First-principles data

Formula	Space group	System	Theory	Remark	Result	experiment
K2CuAuCl6	I4/mmm	+0.5% biaxial strain in the (001) plane	DFT (r2SCAN)	-	volume per atom 25.9 Å³/atom	-
Pd8AuGe2	C2/m	-	MACE-MPA-0 (machine-learned potential)	-	lowest q = 0 optical phonon frequency ν$_{opt}$ (minus sign if imaginary) 58.02 cm⁻¹	-
Hf$_4$Ru$_5$In intermetallic	P4/mmm	-	DFT-PBEsol	-	E$_{form}$ -0.64 eV per atom	-
H-phase AlTi$_2$N	-	+1.5% biaxial strain in the (11-20) plane	DFT (r2SCAN)	-	average DOS within approximately ±0.2 eV of the Fermi level 0.466 states/eV per atom; E$_{strain}$ 6.585 meV per atom; mean biaxial stress (tension positive) 5.359 GPa	-
Fe$_2$Sr$_3$O$_4$F$_2$	I4/mmm	-	DFT-PBEsol	-	net spin moment 0.51 μB/atom	-
Al$_6$VCrMn$_8$ intermetallic	I4/mmm	-	DFT (r2SCAN)	doubtful	E$_{form}$ -0.26 eV per atom	-
C$_{14}$H$_8$Fe$_2$N$_6$O$_4$S$_4$	P$\bar{1}$	-	r2SCAN+D3(BJ)	doubtful	hole eff. mass (directional harmonic avg.) 5.976 mₑ	-
UIrAl intermetallic	P$\bar{6}$2m	-	DFT (r2SCAN)	-	average DOS within approximately ±0.2 eV of the Fermi level 0.841 states/eV per atom; spin polarisation in the vicinity of the Fermi level 32.24 %; maximum spin magnetic moment on a single atom 1.912 μB	ordered moment 0.93 μB (for U, neutron diffraction)